Computed values

According to HSE06, Ga₃Al₂AsSb₄ [Imm2] (+1.5% uniaxial strain along [010], other dimensions held) has a calculated E_g^dir of 0.867 eV, a ΔE vs. the undeformed cell of 2.111 meV/atom and a uniaxial stress (tension positive) of 1.599 GPa.
At the rVV10 level, Ga2Se2Te [R-3m] (+0.5% biaxial strain in the (0001) plane) shows a volume per atom of 25 Å³ per atom. In experiments on unstrained Ga2Se2Te (I41md), the volume is 28.26 Å³/atom (diffraction).
At the HSE06 level, WSi [P4/nmm] (+2% uniaxial strain along [100]) shows a volume per atom of 14 Å³ per atom.
According to HSE06, Pt₃Mg [Cmmm] has a calculated E_gap of 0.0 eV.
At the HSE12s level, SrHg₂In₂ [I4/mmm] shows a volume per atom of 27 Å³ per atom.
At the LDA (VWN)+SOC level, 1T-TaS₂ [P-3m1] shows an electronic density of states near the Fermi level (within about 0.2 eV) of 0.540 states/eV per atom and a mean carrier speed at the Fermi energy of 4.940 10⁵ m/s.
According to vdW-DF-cx, CaCu2In [P4/mmm] has an electronic density of states near the Fermi level (within about 0.2 eV) of 0.407 states/eV per atom, a mean carrier speed at the Fermi energy of 7.388 10⁵ m/s, a Hill-averaged shear modulus G_H of 29.90 GPa, an aggregate Young's modulus Y (VRH) of 77.83 GPa, a C11 of 109.3 GPa and a C12 of 39.68 GPa.
At the PET-OMat-S (machine-learned potential) level, Ca₂YS₃ [P-3m1] shows a C44 of 55.09 GPa, a Hill-averaged Poisson ratio of 0.231, a polycrystalline longitudinal elastic wave velocity v_l of 6.226 km s⁻¹, a polycrystalline transverse sound velocity of 3.682 km s⁻¹ and a Debye temperature from elastic constants of 430.8 K.
At the revPBE0 level, BaAl₂Se₄ [Ama2] shows a calculated E_g^dir of 4.372 eV.
At the SevenNet-0 (machine-learned potential) level, HfTiZrPd [P4mm] shows a C44 of 3.58 GPa, a Hill-averaged Poisson ratio of 0.469, a polycrystalline longitudinal elastic wave velocity v_l of 3.932 km s⁻¹, a polycrystalline transverse sound velocity of 0.958 km s⁻¹ and a Debye temperature from elastic constants of 121.3 K.
According to r2SCAN, YPt₂In [Fm-3m] (on the lattice of ScPt2In) has a calculated E_gap of 0.0 eV.
According to LDA, NaLiZnS₂ [P3m1] (remark: doubtful: it includes the strain energy of another functional's geometry) has an E_form of -1.2 eV/atom.
According to r2SCAN, MgCr₂O₅ [Cmcm] has a volume per atom of 12 Å³ per atom.
At the r2SCANh level, wurtzite ZnSe [P63mc] shows a calculated E_g^dir of 2.530 eV. As measured, it has a band gap of 2.8 eV (wurtzite).
According to r2SCAN, Mn₅HgS₂Te₄ [P3m1] (on the lattice of Cd5HgS2Te4) has a maximum local spin moment of 4.670 μ_B.
At the PET-OMAD-S (machine-learned potential) level, BiAlS₃ [P2₁/m] shows a lowest Γ-point phonon frequency excluding acoustic modes (imaginary reported as negative) of 41.40 cm⁻¹, an orientation-averaged phonon thermal conductivity at 300 K of 3.150 W/mK and an orientation-averaged phonon thermal conductivity at 300 K for isotopically pure material of 3.156 W/mK.
According to r2SCAN+SOC, La₃Y₃Bi₃Te₂Se [Cm] (at 4 GPa) has an electronic density of states near the Fermi level (within about 0.4 eV) of 0.441 states/eV per atom.
At the PBEsol level, Pd₂SiGeS₈ [P-1] shows a hole effective mass m_h* harmonically averaged over directions of 0.883 m_e.
At the r2SCAN level, ordered Cs₀.₂₅K₀.₇₅Cl [Cmmm] shows a volume per atom of 34 Å³ per atom.
At the vdW-DF3-opt1 level, Na₃Nb₂BiO₉ [P-3m1] (remark: doubtful) shows a hole effective mass m_h* harmonically averaged over directions of 1.547 m_e.
According to LDA, Rb2PdCl3Br [Amm2] has a volume per atom of 30 Å³ per atom.
According to HSE06, LaAuSb [P63mc] has an electronic density of states near the Fermi level (within about 0.2 eV) of 0.488 states/eV per atom.
At the PBEsol level, BaCuAl₆ [P4/mmm] shows a ρ(300 K) of 16 μΩ cm.
According to HISS, TaCoGe [P4/nmm] (+0.75% uniaxial strain along [001]) has a volume per atom of 14 Å³ per atom.
According to GFN1-xTB (tight binding), In₂Ga₃As₄Sb [R3m] has a volume per atom of 26 Å³ per atom.
According to r2SCAN, Al₄SiGe₃P₄ [Cm] (+1% biaxial strain in the (001) plane) has a ΔE vs. the undeformed cell of 2.430 meV/atom and an average in-plane stress (σ_xx + σ_yy)/2 (tensile > 0) of 1.813 GPa.
According to PBEsol, SrMn₂F₆ [P-31m] has an E_form of -2.8 eV/atom.
According to r2SCAN, LaPd₂Al [R-3m] (remark: without LO-TO splitting) has a maximum zone-center phonon frequency (no LO-TO splitting) of 288 cm⁻¹.
According to r2SCAN, InGaAl2N4 [P-42m] has a calculated E_g^dir of 2.380 eV.
At the LDA level, ZnTiGa₂ [P4/mmm] shows a lowest Γ-point phonon frequency excluding acoustic modes (imaginary reported as negative) of 155.7 cm⁻¹.
According to LDA, NiGaAl [F-43m] has a volume per atom of 14 Å³ per atom.
According to PBEsol, Sr₂RuAlO₆ [Fm-3m] (+0.5% biaxial strain in the (001) plane) (remark: not the ground state) has an electronic density of states near the Fermi level (within about 0.2 eV) of 0.325 states/eV per atom, a spin polarisation in the vicinity of the Fermi level of 10.56 %, a maximum local spin moment of 1.316 μ_B, a ΔE vs. the undeformed cell of 0.558 meV/atom and an average in-plane stress (σ_xx + σ_yy)/2 (tensile > 0) of 1.624 GPa.